GaAlRe2Si2 (space group P21/m), 2 + 2 superlattice; hybrid DFT (HSE06) (remark: doubtful); hole mass (harmonic mean over directions): 0.273 m_e
Cu2SrO2 (space group I41/amd); vdW-DF-C09; hole mass (harmonic mean over directions): 0.745 m_e
hexagonal ZnS; BLYP+U; hole mass (harmonic mean over directions): 0.439 m_e; shear modulus (Hill average): 31.76 GPa; Young's modulus (Hill average): 80.96 GPa; elastic constant C11: 104.9 GPa; elastic constant C12: 42.37 GPa; elastic constant C13: 30.66 GPa [experiment: hole mass 0.49 m_e (in the basal plane, top), shear modulus 33.3 GPa (single crystal), Young's modulus 87.3 GPa (single crystal), C11 131.2 GPa, C12 59 GPa (single crystal, ultrasonic), C13 45 GPa (wurtzite (2H), single crystal, 298 K)]
Ba2OTe (space group P4/nmm); DFT (r2SCAN); hole mass (harmonic mean over directions): 0.761 m_e
Pt2SnZrS2Se6 (space group Pm), 1 + 1 superlattice; optB88-vdW; hole mass (harmonic mean over directions): 0.565 m_e
ZrHfPb2O6 (space group Amm2), 2 + 2 superlattice; vdW-DF-C09; hole mass (harmonic mean over directions): 0.583 m_e
AgCuRb4P2 (space group Amm2), 2 + 2 superlattice; DFT-PBEsol; hole mass (harmonic mean over directions): 1.799 m_e
InAlGa2Se2S2 (space group P3m1), 1 + 1 superlattice; TPSS; hole mass (harmonic mean over directions): 0.494 m_e
Ti2Fe4SiGe (space group P4/nmm), 2 + 2 superlattice; DFT (r2SCAN); hole mass (harmonic mean over directions): 0.441 m_e
SnPbSSe (space group Cm); r²SCAN+rVV10; hole mass (harmonic mean over directions): 0.307 m_e
Al2AuKO4 (space group P-6m2), 1 + 1 superlattice; DFT (LDA) (remark: doubtful); hole mass (harmonic mean over directions): 3.402 m_e
Cd2MgCaSrBaSb2As2 (space group Cm), 1 + 1 superlattice; HLE16; hole mass (harmonic mean over directions): 0.285 m_e